Simulation summary

At the r²SCAN level, Ag₂PdAl intermetallic (P3m1, No. 156) (pressurized to 2.5 GPa) shows a volume of 16 Å³/atom.
In experiments on AgAl (R-3m), the volume is 17.18 Å³/atom (diffraction). At the PET-OMat-S (machine-learned potential) level, AgAl intermetallic (P-6m2, No. 187) shows a volume of 17 Å³/atom.
According to PBE+D3, PbHg6Se7 (R3m) has a volume of 32 Å³/atom.
According to WC, titanium tin platinum selenide (TiSn₂PtSe₈) (C2/m, No. 12) has a volume of 25 Å³/atom.
According to PET-OMat-S+D3(BJ) (machine-learned potential), Al₅B₂P₇ (Imm2, No. 44) has a volume of 17 Å³/atom.
According to PBE+D3(BJ), cesium cadmium lead bromide (Cs₂CdPbBr₆) (Fm-3m, No. 225) (biaxially strained by +2% in the (001) plane) has a volume of 39 Å³/atom.
According to PBE, LuSH (P4/nmm) has a volume of 14 Å³/atom.
At the PBEsol level, Fe₉PtPd₂ intermetallic (P4/mmm, No. 123) (biaxially strained by +0.5% in the (001) plane) shows a volume of 13 Å³/atom.
According to PBEsol, Se3MoO12 (P4) has a volume of 13 Å³/atom.
Measurements on Ni (Fm-3m) find a volume of 10.94 Å³/atom (diffraction). According to PBEsol, Ni (FM) has a volume of 10 Å³/atom.
According to SevenNet-l3i5 (machine-learned potential), ordered Hf₀.₅Zr₀.₅O₂ (Pban, No. 50) has a volume of 12 Å³/atom.
At the PET-OMAD-S+D3(BJ) (machine-learned potential) level, RbPbI2Br (Pmmm) (at 3 GPa) shows a volume of 35 Å³/atom.
At the PBE level, ordered Hf₀.₅Ti₀.₅SiO₄ (I-4m2, No. 119) (biaxially strained by -2.4% in the (001) plane) shows a volume of 10 Å³/atom.
Measurements on K (Im-3m) find a volume of 72.23 Å³/atom (78 K, diffraction). According to r²SCAN, K (Im-3m) has a volume of 76 Å³/atom.
According to PBEsol, Fe5ZnO8 (F-43m) (+1% uniaxial strain along [111]) (remark: not the ground state) has a volume of 9 Å³/atom.
According to PBE, HfZr2Ni3Al3 (Amm2) (+1.5% biaxial strain in the (001) plane) has a volume of 16 Å³/atom.